Computed values

With r²SCAN, we obtain for Ga$_{4}$PbSr$_{2}$Zn$_{3}$ [P$\bar{4}$m2] an atomic volume of 22 Å^3/atom.
Calculations on BCo$_{2}$FO$_{3}$ [R$\bar{3}$c] with r²SCAN (remark: not the ground state) yield an atomic volume of 16 Å^3/atom.
As measured, C4Cl4S3 (P-1) has a volume of 21.18 Å³/atom (180 K, diffraction). With rVV10, we obtain for C$_{4}$Cl$_{4}$S$_{3}$ [P$\bar{1}$] an atomic volume of 20 Å^3/atom.
With BLYP, we obtain for AgCdY$_{2}$ [P4/mmm] ((001)-plane biaxial strain: +2.4%) an atomic volume of 26 Å^3/atom.
With vdW-DF3-opt1, we obtain for Al$_{3}$Ir$_{2}$RuSc$_{3}$ [P$\bar{6}$2m] (under uniaxial strain of -2.4% in the [0001] direction) an atomic volume of 16 Å^3/atom.
Calculations on Ag$_{2}$GeHgSe$_{4}$ [Pmn2$_{1}$] ((001)-plane biaxial strain: -1%) with N12 yield an atomic volume of 26 Å^3/atom.
Calculations on InMgNiPt [F$\bar{4}$3m] with TM yield an atomic volume of 15 Å^3/atom.
With r²SCAN, we obtain for YIrAgAl5 [C2/m] an atomic volume of 18 Å^3/atom.
With HSE, we obtain for Rh2Ni7 [Fmmm] (remark: doubtful: the cell isn't fully relaxed) an atomic volume of 12 Å^3/atom.
With optB88-vdW, we obtain for Au$_{4}$Cu$_{3}$ [I4/mmm] an atomic volume of 16 Å^3/atom.
Calculations on Fr4NaAg3S4 [C2/m] (at 2 GPa) with r²SCAN yield an atomic volume of 32 Å^3/atom.
Calculations on La4In2O [I4/mmm] with r²SCAN+D3(BJ)-ATM yield an atomic volume of 30 Å^3/atom.
With CHGNet 0.3.0+D3(BJ) (machine-learned potential), we obtain for K2PdHg2Cl8 [C2/m] (remark: doubtful: it relaxed to a cell whose proportions differ from the given one's by over 8%) an atomic volume of 26 Å^3/atom.
Calculations on BaH$_{5}$RhSr [Imm2] (under uniaxial strain of +1.2% in the [100] direction) with MS2 yield an atomic volume of 15 Å^3/atom.
With rev-vdW-DF2, we obtain for HfS$_{2}$Se$_{2}$Sn [P2/m] an atomic volume of 24 Å^3/atom.
As measured, unstrained As2O3 (P21/c) has a volume of 15.74 Å³/atom (diffraction). With rev-vdW-DF2, we obtain for arsenic trioxide [R3m] (under uniaxial strain of -3% in the [1$\bar{1}$00] direction) (remark: doubtful: it relaxed to a cell whose proportions differ from the given one's by over 8%) an atomic volume of 18 Å^3/atom.
With GGA-PBEsol, we obtain for CdHgSTe [R3m] ((0001)-plane biaxial strain: +2%) an atomic volume of 30 Å^3/atom.
Measurements on NiSe2 (Pa-3) find a volume of 17.65 Å³/atom (diffraction). With rev-vdW-DF2, we obtain for nickel diselenide [P$\bar{3}$m1] an atomic volume of 18 Å^3/atom.
With r²SCAN, we obtain for MgPbSe$_{2}$ [C2/m] an atomic volume of 25 Å^3/atom.
With HSE, we obtain for Cr3AlN2 [P63/mmc] an atomic volume of 11 Å^3/atom.
With GGA-PBEsol, we obtain for lithium nitrate [R$\bar{3}$c] an atomic volume of 9 Å^3/atom.
Calculations on CoMoTi$_{3}$V$_{3}$ [R$\bar{3}$] with GGA-PBEsol yield an atomic volume of 14 Å^3/atom.
With MACE-MPA-0 (machine-learned potential), we obtain for Al$_{5}$Pt$_{2}$Rh$_{3}$ [P4/mmm] an atomic volume of 14 Å^3/atom.
In the lab, unstrained SiO2 (C2/c) shows a volume of 11.38 Å³/atom (diffraction). With Vashishta (force field), we obtain for coesite (silica) [C2/c] ((100)-plane biaxial strain: -2%) an atomic volume of 11 Å^3/atom.
With GGA-PBEsol, we obtain for BiK$_{2}$Se$_{6}$Ta [R3] (remark: doubtful: the cells may differ in a second way, such as a distortion that only some of them made, so their differences needn't come from the stated change) an atomic volume of 29 Å^3/atom.
With SevenNet-0 (machine-learned potential), we obtain for B$_{2}$CaO$_{6}$Y [R$\bar{3}$] an atomic volume of 13 Å^3/atom.
Calculations on Mg2SnGe2O8 [C2/m] with SevenNet-0 (machine-learned potential) yield an atomic volume of 11 Å^3/atom.
With GGA-PBEsol, we obtain for Co$_{2}$HgRhSc$_{4}$ [R$\bar{3}$m] ((0001)-plane biaxial strain: -2.4%) an atomic volume of 16 Å^3/atom.
Calculations on As$_{2}$La$_{2}$SSc$_{4}$ [Cm] ((001)-plane biaxial strain: -2.4%) with PET-OMat-S (machine-learned potential) yield an atomic volume of 24 Å^3/atom.
With vdW-DF3-opt1, we obtain for HfS$_{4}$W [Cmm2] an atomic volume of 20 Å^3/atom.
With PET-OMAD-S (machine-learned potential), we obtain for Pb4 S1 Se1 Te2 [Imm2] an atomic volume of 30 Å^3/atom.
Calculations on AlBa$_{2}$Zn [Imm2] ((100)-plane biaxial strain: -1.5%) with GGA-PBEsol yield an atomic volume of 30 Å^3/atom.